1. β-Ge3N4 (No. 176): HSE06 calculated VBM–CBM gap 3.70 eV
2. KNaAl2Sb8 (No. 11): r2SCAN+rVV10 calculated VBM–CBM gap 0.50 eV
3. KNaRuOsO6 (No. 148): HSE06 calculated VBM–CBM gap 1.06 eV
4. NbOsSn (F-43m): r2SCAN calculated VBM–CBM gap 0.00 eV
5. BaCdTe2 (No. 156): DD-RSH-CAM with spin-orbit coupling calculated VBM–CBM gap 1.43 eV
6. Ge4Se3S (No. 160): HSE06 calculated VBM–CBM gap 0.64 eV; vs measured: GeS0.25Se0.75 (alloy, Pnma): band gap = 1.27 eV (nanostructure, diffuse reflectance)
7. Cs4Te3SeS2 (No. 6): r2SCAN+rVV10 calculated VBM–CBM gap 1.10 eV
8. ZrSn2O6 (No. 31): DD-RSH-CAM with spin-orbit coupling calculated VBM–CBM gap 4.61 eV
9. NaYCd2Te4 (No. 164): DD-r2SCANH with spin-orbit coupling calculated VBM–CBM gap 1.88 eV
10. TlNbO3 (P4mm): r2SCAN+rVV10 calculated VBM–CBM gap 1.49 eV
11. B1 YN: HSE06 calculated VBM–CBM gap 1.10 eV; vs measured: band gap = 1.5 eV
12. alpha-V2O5 (No. 59): r2SCAN+U calculated VBM–CBM gap 2.31 eV; vs measured: band gap = 2.34 eV
13. Ge6S7 (No. 63), start: r²SCAN: GW (G0W0 from r2SCAN) calculated VBM–CBM gap 1.74 eV
14. MgZn7Se8 (No. 216): HSE06 calculated VBM–CBM gap 2.49 eV
15. CaSb2S4 (No. 12): HSE06 calculated VBM–CBM gap 1.72 eV
16. Ga2Se5 (No. 34): HSE06 calculated VBM–CBM gap 1.92 eV
17. InAlSb2 (No. 122): DD-RSH-CAM with spin-orbit coupling calculated VBM–CBM gap 1.20 eV
18. BAsO3 (No. 33): HSE06 calculated VBM–CBM gap 6.30 eV
19. CsLuGeO4 (No. 33): r2SCANh calculated VBM–CBM gap 5.08 eV
20. SbB3N3 (No. 143): HSE06 calculated VBM–CBM gap 1.44 eV
21. In2GeSe (No. 122): HSE06 calculated VBM–CBM gap 0.49 eV
22. Ag3In8Ga (P422): PBEsol calculated VBM–CBM gap 0.00 eV
23. TlBiSe2 (Fd-3m): HSE06 (remark: without spin-orbit coupling) calculated VBM–CBM gap 0.37 eV
24. SiC (No. 180): r2SCANh calculated VBM–CBM gap 1.72 eV; vs measured: SiC (3C): band gap = 2.3 eV (indirect; same value listed for 0 K and room temperature)